DFT results

Task: estimate the DFT-PBEsol result for YGaN2 (I41/amd).
Answer: mean electron mass 0.41 electron masses

Task: estimate the PET-MAD-S 1.6 (machine-learned potential) result for ZrSrN2 (R-3m, rhombohedral) (-2.4% biaxial strain in the (0001) plane).
Answer: volume 14.0 Å³ per atom

Task: estimate the DFT (LDA) result for ordered Sb2S1.5Se1.5 (Pm, monoclinic) (-0.5% uniaxial strain along [010]).
Answer: calculated smallest direct gap 0.957 eV
When Sb2S1.5Se1.5 (alloy, Pnma) is measured, the band gap is 1.33 eV (nanostructure, optical absorption).

Q: What does DFT-r2SCAN give for V2HgAg2O7 (P-421m, tetragonal)?
A: The calculated gap between filled and empty bands at the mesh's k-points, which can be wider than the band gap (0 if under 0.1 eV) is 1.60 eV.

Q: What does HSE06@PBE give for a freestanding sheet of PtSn2S4Se2?
A: The calculated band gap is 2.13 eV.

Q: What does DFT-PBEsol give for ZnK4P2 (C2221, orthorhombic) (+1.5% biaxial strain in the (001) plane) (remark: doubtful)?
A: The hole mass (harmonic mean over directions) is 4.338 m_e.

Q: What does DFT-PBEsol give for Mg2H2GeO5 (Imm2, orthorhombic) (on the lattice of Mg2H2SiO5) (remark: doubtful)?
A: The mean distance from the Ge site to its 4 nearest neighbours is 1.745 Å.

Task: estimate the DFT-PBE result for Os4MnC2P (I4/mcm, tetragonal).
Answer: lattice constant a 5.561 Å and lattice constant c 12.80 Å

Task: estimate the DFT-PBEsol result for ordered Nb0.5Ta0.5 (P4/mmm, tetragonal).
Answer: density of states within about 0.2 eV of the Fermi level 1.184 states/eV per atom

Task: estimate the PET-OMat-S (machine-learned potential) result for Pt2FeCuF12 (P-1, triclinic).
Answer: lowest optical phonon at the zone centre (negative if imaginary) 71.33 cm⁻¹

Task: estimate the DFT-PBE result for PdFeSb6 (C2/m, monoclinic).
Answer: largest spin moment on one atom 0.000 μB

Task: estimate the MACE-MPA-0 (machine-learned potential) result for magnesium orthosilicate (P63mc, hexagonal).
Answer: energy of formation -2.51 eV per atom
Measurements on Mg2SiO4 (Pnma) find a formation enthalpy of -2176.9 kJ/mol (single crystal, 298.15 K, HF solution calorimetry).

Q: What does DFT-PBE give for silica (I4/mmm, tetragonal)?
A: The lattice constant a is 9.058 Å, the lattice constant c is 5.303 Å, the density is 1.835 g/cm³, the mean distance to the nearest neighbour is 1.625 Å and the shortest distance from Si to another atom is 1.623 Å.
In experiments on SiO2 (α), the density is 2.6 g/cm³.

Task: estimate the DFT-r2SCAN result for a freestanding sheet of MoV2O8 (+1% uniaxial strain along a shortest lattice vector).
Answer: lattice constant a 3.645 Å, lattice constant b 18.41 Å, mean distance to the nearest neighbour 1.711 Å, height between the outermost atoms 4.334 Å, shortest distance from O to its first shell of neighbours 1.561 Å and longest distance from O to its first shell of neighbours 1.962 Å

Task: estimate the DFT-PBE result for CuAu-ordered Ga0.5Al0.5As (P-4m2, tetragonal).
Answer: lowest optical phonon at the zone centre (negative if imaginary) 87.26 cm⁻¹

Q: What does DFT (LDA) give for ordered Cd0.125Hg0.25Zn0.625Te (Pm, monoclinic)?
A: The hole mass (harmonic mean over directions) is 0.119 m_e.

Q: What does DFT-PBEsol give for AlFe2Mn (I4/mmm, tetragonal) (-0.75% biaxial strain in the (100) plane)?
A: The highest zone-centre vibration of the computed cell is 416.4 cm⁻¹, the largest spin moment on one atom is 2.042 μB, the energy relative to the unstrained cell is 1.997 meV/atom and the mean in-plane stress, positive in tension is -3.962 GPa.

Task: estimate the DFT-r2SCAN result for MgGeN2 (R3m) (remark: doubtful).
Answer: static permittivity 10.2

Q: What does DFT (LDA) give for TaNbN2 (Imm2)?
A: The density is 11.93 g/cm³, the mean distance to the nearest neighbour is 2.196 Å, the lattice constant a is 2.874 Å, the lattice constant b is 2.874 Å, the lattice constant c is 10.18 Å and the mean distance from the N site to its 6 nearest neighbours is 2.209 Å.

Task: estimate the MS2 result for molybdenum diphosphide (C2/m, monoclinic).
Answer: density of states within about 0.2 eV of the Fermi level 0.201 states/eV per atom

Task: estimate the DFT-PBE result for gadolinium nickel borocarbide (I4/mmm, tetragonal).
Answer: volume 11.0 Å³ per atom

Q: What does MACE-MPA-0 (machine-learned potential) give for NbSiC2 (R3m, rhombohedral)?
A: The shear modulus (Hill average) is 67.79 GPa, the Young's modulus (Hill average) is 177.9 GPa, the elastic constant C11 is 252.9 GPa, the elastic constant C12 is 103.4 GPa, the elastic constant C13 is 112.5 GPa and the elastic constant C33 is 254.8 GPa.

Task: estimate the DFT-r2SCAN result for MoFe3Cu3O8 (R-3m, rhombohedral).
Answer: largest spin moment on one atom 3.600 μB

Q: What does SCAN give for ordered PbZr0.5Ti0.5O3 (I4mm, tetragonal) (+1% biaxial strain in the (001) plane)?
A: The hole mass (harmonic mean over directions) is 0.537 m_e.